At the HSE06 hybrid DFT level, La2SrSe4 [I-42d] shows a calculated energy gap of 2.65 eV.

According to DFT (PBEsol), Nb3CuO8 [P-1] has a formation energy from the elements of -2.40 eV per atom.

According to r2SCAN meta-GGA, PtOs7Re2 [P-6m2] has a mean atomic volume of 14.2 Å3/atom.

At the r2SCAN meta-GGA level, Rh2BaB2 [I4/mmm] shows a net spin moment of 0.00 Bohr magnetons per atom.

According to r²SCAN+rVV10, Os5Sc15C19 [P2/m] has a mean atomic volume of 11.7 Å3/atom.

According to HSE06 hybrid DFT, Zr3N4 [R-3m] has a net spin moment of 0.00 Bohr magnetons per atom.

At the the Boltzmann equation for a metal (on r²SCAN's electron-phonon coupling, with PBEsol's spin-orbit correction) level, Sc2SbTe [P6_3/mmc] (spin-orbit: if heavy) shows a phonon contribution to the electrical resistivity at 300 K at the r2SCAN level, with any spin-orbit coupling (SOC) correction included of 34.36 μΩ-cm, an electrical resistivity due to phonon scattering at 300 K along the least resistive direction of 27.13 μΩ-cm, a ratio of the resistivity along the least conductive direction to that along the most conductive of 2.71, a conduction-electron mean free path at 300 K calculated with r2SCAN plus any correction for spin-orbit interaction of 6.1 nm, an electron transport relaxation time τtr at 300 K (Drude model, r2SCAN, incl. any SOC correction) of 14.1 fs and a 300 K resistivity of 8-nm-wide square nanowires from r2SCAN, corrected for spin-orbit interaction where applicable of 41.7 μΩ-cm.

At the HSE06 hybrid DFT level, Ge4Si [P4_12_12] shows a calculated Eg^dir of 2.08 eV. In the lab, Si0.2Ge0.8 (hexagonal (lonsdaleite, 2H) random alloy, P63/mmc) shows a band gap of 0.57 eV (nanostructure, 4 K, photoluminescence).

According to r²SCAN+D4, NbSe2 [R-3m] has a bulk modulus K of 37 GPa. In the lab, NbSe2 (P63/mmc) shows a bulk modulus of 41 GPa.

According to r²SCAN+rVV10, VTaCu2Ag2Cs2Te8 [P2_1] has a Debye velocity vD of 1.40 km s⁻¹, a highest acoustic velocity v_max over all propagation directions of 2.72 km s⁻¹, a slowest speed of sound in any crystal direction of 0.88 km s⁻¹, an acoustic impedance Z (polycrystal) of 13.7 MRayl and a Cahill minimum thermal conductivity κ_min at 300 K of 0.26 W/(m K).

According to G₀W₀@r²SCAN, Ag2CdBi [Pmm2] has a τe at 2 eV (G₀W₀) of 14.3 fs, an inelastic mean free path of electrons at 2 eV from one-shot GW of 14.2 nm, an inelastic mean free path of electrons at 5 eV from one-shot GW of 2.8 nm, a τh at 2 eV (G₀W₀) of 10.2 fs and a G0W0 hole inelastic mean free path at 2 eV of 8.5 nm.

According to DFT (PBEsol), BeTm2B3C2 [Pmc2_1] (remark: 4f moments left out) has a net spin moment of 0.00 Bohr magnetons per atom.